Crystal & Space group & Case & Method & Remark & Result & measured \\
\hline
Cu2Ni & I4/mmm, No. 139 & uniaxial [110] strain of -0.8% & PET-OMAD-S (machine-learned potential) & - & energy relative to the unstrained cell 0.185 meV/atom; uniaxial stress, positive in tension -0.669 GPa & - \\
TiSrO3 & R-3, No. 148 & +3% (10-10) biaxial strain & HISS & - & calculated band gap 5.99 eV & unstrained TiSrO3 (Pm-3m): band gap = 3.2 eV (powder, photoelectrochemical photocurrent spectrum) \\
AlMgB4 & Immm, No. 71 & - & r2SCAN & - & density of states within about 0.2 eV of the Fermi level 0.120 states/eV per atom; Drude plasma energy (mean over directions) 6.972 eV; resistivity times mean free path, ρλ (mean over directions) 12.86 10⁻¹⁶ Ω m² & - \\
TiCrSn2O8 & Immm & - & SOGGA & - & volume 11.0 Å³ per atom & - \\
SnAl2ZnO6 & P-3m1, No. 164 & - & MACE-MPA-0+D3(BJ) (machine-learned potential) & - & bulk modulus 129 GPa & - \\
AsNO & I212121 & - & vdW-DF2 & - & volume 16.1 Å³ per atom & - \\
CuW2Ta2 & I4/mmm, No. 139 & - & vdW-DF2 & without LO-TO splitting & top optical phonon 183 cm⁻¹ & - \\
AlMgY & Imma, No. 74 & constrained to the CaMgAl lattice & HSE06 & - & density of states within about 0.2 eV of the Fermi level 0.624 states/eV per atom & - \\
Sc3HfSn2C2 & P3m1 & - & PBEsol & - & lowest optical phonon at the zone centre (negative if imaginary) 59.84 cm⁻¹; resistivity from phonons at 300 K (in the basal plane) 13.46 μΩ cm; resistivity from phonons at 300 K (along c) 278.1 μΩ cm; electron-phonon coupling constant λ 0.278; electrons' mean free path at 300 K 9.617 nm & - \\
LuRb2SbTe4 & P2/m, No. 10 & - & r2SCAN & - & volume 37.1 Å³ per atom & - \\
SnCo2LaSi & I4mm, No. 107 & constrained to the LaCo2SiGe lattice & PBEsol & - & density of states within about 0.2 eV of the Fermi level 0.690 states/eV per atom & - \\
AuBa2O2F & R-3m, No. 166 & - & PET-OMAD-S (machine-learned potential) & - & bulk modulus 45 GPa & - \\
NiRuGe2 & Fm-3m, No. 225 & - & PET-OMat-S (machine-learned potential) & without LO-TO splitting & top optical phonon 175 cm⁻¹ & - \\
PtSr2O4 & Cmmm, No. 65 & - & r2SCAN & - & hole mass (harmonic mean over directions) 1.476 m_e & - \\
InKS2 & R-3m, No. 166 & - & r2SCAN & - & energy of formation -1.13 eV per atom & - \\
Al6AgSr & P4/mmm, No. 123 & - & r2SCAN & - & resistivity at 300 K 17.9 μΩ cm & - \\